DFT results

Calculations on zinc-blende InP (F-43m) (at 1 GPa) with PBEsol yield a K_0 of 72 GPa. When InP (F-43m) at ambient pressure is measured, the bulk modulus is 71 GPa (from measured elastic constants).
With PET-OMat-S (machine-learned potential), we obtain for rock-salt lutetium monosulfide a volume of 19 A^3/atom. When LuS (Fm-3m) is measured, the volume is 18.85 Å³/atom (diffraction).
Calculations on wurtzite boron nitride (+2% (10-10) biaxial strain) with LDA yield a computed VBM–CBM gap of 4.9 eV. When unstrained BN (hexagonal, P63/mmc) is measured, the band gap is 6.4 eV (approximate).
With WC, we obtain for AlSb (Pmmn) a computed VBM–CBM gap of 0.0 eV. In the lab, AlSb (phase not stated) shows a band gap of 1.6 eV (indirect, conduction minimum at X).